crystal & space group & theory & remark & net magnetization [Bohr magnetons per atom] & expt. \\
\hline
SiB4O8 & No. 146 & DFT-r2SCAN & - & 0.00 & - \\
Pa3Co3Sb4 (protactinium cobalt antimonide) & No. 220 & r2SCAN+rVV10 & - & 0.00 & - \\
Ca3MgSi2O8 & C2/c & DFT-r2SCAN & - & 0.00 & - \\
Ba2YUO6 (barium yttrium uranium oxide) & No. 225 & DFT-r2SCAN & the magnetic order is undecided & 0.00 & - \\
BaCrO3 (barium chromium oxide) & No. 9 & r2SCAN+U+rVV10 & - & 0.00 & - \\
Cu2MnIn & Fm-3m & DFT-r2SCAN & - & 1.00 & saturation moment per atom = 1 μB \\
cubic sodium tungstate & - & DFT-HSE06 & - & 0.00 & - \\
Ni3SnSiP & Cmc21 & DFT-PBEsol & - & 0.00 & - \\
Li2MnAlTe4 & I-4 & DFT-PBE & - & 0.50 & - \\
YBiSe3 & Pnma & DFT (LDA) & - & 0.00 & - \\
C5H7S2Cl & Pnma & r2SCAN+D4 & - & 0.00 & - \\
SrCuN (strontium copper nitride) & No. 139 & DFT-HSE06 & - & 0.00 & - \\
KBaRe2O6 (potassium barium rhenium oxide) & No. 123 & DFT-r2SCAN & - & 0.00 & - \\
Hf-Mo-Al compound Hf4Mo3Al5 & No. 187 & DFT-r2SCAN & - & 0.00 & - \\
Hf5NiSb2 (hafnium nickel antimonide) & No. 140 & DFT-r2SCAN & - & 0.19 & - \\
CsRbHfO3 (cesium rubidium hafnium oxide) & No. 11 & DFT-r2SCAN & - & 0.00 & - \\
LiNbN2 (lithium niobium nitride) & No. 11 & r2SCAN+rVV10 & - & 0.00 & - \\
Eu2GaTaO6 (europium gallium tantalum oxide) & No. 14 & DFT-PBE & - & 0.00 & - \\
CuCd2InS4 (copper cadmium indium sulfide) & No. 121 & r2SCAN+rVV10 & - & 0.00 & - \\
K2BaPo2 & No. 12 & DFT-r2SCAN & - & 0.00 & - \\
niobium oxide dichloride & No. 15 & DFT-r2SCAN & - & 0.00 & - \\
KB2PH8 & No. 44 & DFT-PBE & - & 0.00 & - \\
ordered Rb0.5Li0.5FeO2 & No. 182 & DFT-r2SCAN & - & 0.00 & - \\
Cu3CrF12 (copper chromium fluoride) & No. 148 & r2SCAN+U & - & 0.00 & - \\
molybdenum ditelluride & No. 11 & r2SCAN+rVV10 & - & 0.00 & - \\
LaMnRhSi2 (lanthanum manganese rhodium silicide) & No. 119 & DFT-r2SCAN & - & 0.00 & - \\
MnPt3 & P63/mmc & DFT-r2SCAN & - & 1.21 & MnPt3 (Pm-3m): saturation moment per atom = 1.01 μB \\
NaBi3O4Cl2 & No. 38 & HSE06+D3 & - & 0.00 & - \\
LiMg2InTe4 & I-4 & HSEsol & - & 0.00 & - \\
Be(OH)2 & I-43m & r2SCAN+rVV10 & - & 0.00 & - \\
K2AgPtCl6 & P21/c & HSEsol & - & 0.00 & - \\
CoOsO4 & F-43m & DFT-PBE & - & 0.17 & - \\